First-principles data

Task: estimate the hybrid DFT (HSE06) result for the (0001) surface of PPt6Y2 [R-3m, rhombohedral] (22.7 Å film).
Answer: computed electronic band gap 0.00 eV

Q: What does DFT (PBEsol) give for the (001) surface of Ge2Hf3Ni [Pnma, orthorhombic] (10.2 Å film)?
A: The computed electronic band gap is 0.00 eV.

Q: What does PBEsol+DMFT give for D019 Ir3Mo?
A: The computed electronic band gap is 0.00 eV.

Task: estimate the HISS result for the (010) surface of high-pressure orthorhombic FeP4 (10.1 Å film).
Answer: computed electronic band gap 1.59 eV
When bulk FeP4 (monoclinic, P21/c) is measured, the band gap is 0.32 eV (300 K, thermal gap, twice the resistivity activation energy, resistivity vs temperature).

Q: What does DFT (PBEsol) give for Al3Ni2SiTaTi [Pmm2, orthorhombic]?
A: The computed electronic band gap is 0.00 eV.

Task: estimate the DFT (r2SCAN) result for the (100) surface of Al3O6Y [C2/c, monoclinic] (9.6 Å film).
Answer: computed electronic band gap 3.14 eV

Task: estimate the DFT (r2SCAN) result for the (100) surface of AcOPZn [P4/nmm, tetragonal] (18.3 Å film).
Answer: computed electronic band gap 1.15 eV

Q: What does hybrid DFT (HSE06) give for the (110) surface of CoAsO4 [Imma] (8.0 Å film)?
A: The computed electronic band gap is 3.61 eV.

Q: What does hybrid DFT (HSE06) give for ordered Na0.5Li0.5NbSe2 [P-3m1, trigonal]?
A: The computed electronic band gap is 0.99 eV.

Task: estimate the DFT (PBEsol) result for the (110) surface of Fe8Ga [I4/mmm, tetragonal] (17.9 Å film).
Answer: computed electronic band gap 0.00 eV

Q: What does hybrid DFT (HSE06) give for AgBiSr [F-43m, cubic]?
A: The computed electronic band gap is 0.00 eV.

Task: estimate the HSEsol result for ScNbPt2Sn2 [Pmn21].
Answer: computed electronic band gap 0.92 eV

Q: What does DFT (r2SCAN) give for the (101) surface of VRh [P4/mmm] (8.7 Å film)?
A: The computed electronic band gap is 0.00 eV.

Task: estimate the vdW-DF2 result for MoPt5Cu4 [P4/mmm].
Answer: computed electronic band gap 0.00 eV

Q: What does HSEsol give for the (100) surface of In4AlP5 [I-4m2] (4.1 Å film)?
A: The computed electronic band gap is 2.43 eV.
In the lab, Al0.2In0.8P (P63mc) shows a band gap of 1.8 eV (nanostructure, 300 K, broad cathodoluminescence peak assigned to the shell).

Task: estimate the r2SCAN+D3(BJ)-ATM result for the (100) surface of CsVSe2 [C2/c] (10.5 Å film).
Answer: computed electronic band gap 0.00 eV